formula; space group; case; theory; remark; calculated bandgap [eV]; measured
W2Mo3Ni; Cm; -; HISS; -; 0.00; -
VPt2Se6; P-3m1; -; r²SCAN+D3(BJ); -; 0.00; -
Ag7Cu; C2/m; -; HSE06; -; 0.00; -
WAu5; Cmmm; -; HISS; -; 0.00; -
Pt5PdSe12; C2/m; -; rev-vdW-DF2; -; 0.00; -
LiCaCl3; Cmc21; +2.25% shear strain between [001] and [010]; DD-PBE0; -; 8.19; -
In4Ga3P3As4; R3m; -; HSE06; -; 0.75; -
In4CaBi2; C2/m; -; HSE06; -; 0.00; -
Fe6ZnSi; P-6m2; -; PBEsol+DMFT; -; 0.00; -
LaNiRuSn2; P4/nmm; -; LAK; -; 0.00; -
BaNiF6; R-3m; +4.5% (0001) biaxial strain, out-of-plane dimension fixed; r²SCAN-L; -; 1.73; -
MgGa2Te4; Fmm2; -; HSE12; -; 1.61; -
KAlSe2; I4/mcm; ε_biax = -2.4% in the (001) plane; HSE06; -; 3.96; -
CoNiP; P4/nmm; +3% biaxial strain in the (100) plane; HSE06; -; 0.00; -
Zr5Cu2In; I4/mmm; -; WC; -; 0.00; -
Hg3GeO4; P1; +1.5% (100) biaxial strain, out-of-plane dimension fixed; HSE06+D3(BJ); -; 2.71; -
MgCd2ZnTe4; R3m; R3m order with 10% unlike pairs; LDA; -; 0.77; -
Rb3NiH6; Fm-3m; -; AM05; -; 0.00; -
In3Al3As4P2; Cm; under 1.5 GPa pressure; HSE06; -; 1.78; -
RbCeTe2; R-3m; -; M05-2X; -; 4.33; -
Ir7Pt; Fmm2; -; WC; -; 0.00; -
Ba2IrO4; I4/mmm; +1.6% (100) biaxial strain, out-of-plane dimension fixed; PBEsol; -; 0.00; Ba2IrO4 (I4/mmm): band gap 0.11 eV (film, 295 K, optical absorption edge)
Pt2Ga2Sn; P-3m1; -; HSE12; -; 0.00; -
Pb5CdSeTe5; P3m1; -; LAK; -; 0.99; -
InGaTe3; R3m; -; HSE06+D3(BJ); -; 0.00; -
SrPdSn2; Pnma; -; MGGAC; -; 0.00; -
HfZrO4; P-4m2; ε_biax = +2.4% in the (001) plane; AM05; -; 3.74; -
Ba4PtPd; C2/m; -; BEEF-vdW; -; 0.00; -
HfS3; P21/m; ε = +3% along [100], all other strain components zero; SCAN0; -; 2.81; unstrained HfS3 (ZrSe3 type, P21/m): optical gap 2.8 eV (optical absorption)
NiSeO3; Pnma; -4.5% biaxial strain in the (001) plane; r²SCAN+rVV10; not the ground state; 2.20; -
C4H4Br2HgN2; C2/c; -; DD-PBE0; -; 4.01; -
Cs2MnF4; I4/mmm; -; r²SCAN0; -; 5.80; -